First-principles data

Formula  Symmetry  Case  Theory  Calculated smallest direct gap [eV]  experiment
monoclinic ZnMgO2  Cm  -1% biaxial strain in the (100) plane  HSE06+D3(BJ)-ATM  3.794  ZnMgO2 (alloy, P63mc): band gap 4.5 eV (film)
Ge2CO2  I-4m2  -  GW (G0W0 from PBEsol)  2.845  -
orthorhombic MgNaHBr2  Pmmm  at 2 GPa  HSE06@PBE  5.245  -
MgZn3S2Se2  P3m1  -1.5% uniaxial strain along [0001]  HSE06 hybrid DFT  2.645  -